Computed values

We ran PBEsol on a neutral Sn vacancy in A15 Zr3Sn [Pm-3n] (32-atom cell) and found that its density of states within about 0.4 eV of the Fermi level is 1.269 states/eV per atom. When LaMnSi [P4/nmm] is calculated with LDA, the density of states within about 0.4 eV of the Fermi level is 0.956 states/eV per atom, the spin polarisation near the Fermi level is -40.03 % and the largest spin moment on one atom is 1.773 μB. When it is measured, the ordered moment is 3.27 μB (powder, for Mn, 1.4 K, neutron diffraction). When Zr4AlPb [P-6m2] is calculated with PBE, the density of states within about 0.4 eV of the Fermi level is 0.742 states/eV per atom. We ran revPBE on VRu2IrO8 [Pm] and found that its density of states within about 0.4 eV of the Fermi level is 0.587 states/eV per atom, its spin polarisation near the Fermi level is 22.24 % and its largest spin moment on one atom is 0.473 μB. We ran SCAN on a neutral N-on-C antisite in Nb3CN2 [P-6m2] (24-atom cell) and found that its density of states within about 0.4 eV of the Fermi level is 0.360 states/eV per atom. We ran PBE on a two-dimensional (2D) nanosheet of RhAsI (remark: doubtful) and found that its density of states within about 0.4 eV of the Fermi level is 0.593 states/eV per atom. When a neutral hafnium monovacancy (14-fold site) in Hf2Mn [Fd-3m] (24-atom cell) is calculated with PBEsol, the density of states within about 0.4 eV of the Fermi level is 1.026 states/eV per atom, the spin polarisation near the Fermi level is -11.10 %, the net spin moment of the cell is 4.371 μB and the largest spin moment on one atom is 1.519 μB. When niobium substituting for hafnium (next to 2 C and 4 N) in Hf3C2N [I4/mmm] (1 in 15) is calculated with PBEsol, the density of states within about 0.4 eV of the Fermi level is 0.204 states/eV per atom. When phosphorus substituting for sulfur (site 1 of 3) in TaMoS3Se [P3m1] (1 in 12) is calculated with r2SCAN+D3(BJ), the density of states within about 0.4 eV of the Fermi level is 0.342 states/eV per atom. We ran MS2 on CaLi2 [I4_1/amd] and found that its density of states within about 0.4 eV of the Fermi level is 0.689 states/eV per atom. We ran LDA on HfTiSe2Te2 [P3m1] and found that its density of states within about 0.4 eV of the Fermi level is 0.351 states/eV per atom. We ran PBE on bismuth substituting for tellurium in PtSeTe [P3m1] (1 in 9) and found that its density of states within about 0.4 eV of the Fermi level is 0.312 states/eV per atom. When chlorine substituting for selenium (next to 3 Nb) in NbWS2Se2 [P3m1] (25% Cl) is calculated with vdW-DF-cx, the density of states within about 0.4 eV of the Fermi level is 0.200 states/eV per atom. When a neutral antimony monovacancy in InGaSbBi [R3m] (28-atom cell) is calculated with PW91, the density of states within about 0.4 eV of the Fermi level is 0.312 states/eV per atom. When a neutral Sc vacancy in ScAu3 [P63/mmc] (24-atom cell) is calculated with PBE, the density of states within about 0.4 eV of the Fermi level is 0.512 states/eV per atom. We ran LAK on Mn2Pt2SnSb [R3m] and found that its density of states within about 0.4 eV of the Fermi level is 0.344 states/eV per atom, its spin polarisation near the Fermi level is 12.05 % and its largest spin moment on one atom is 4.047 μB.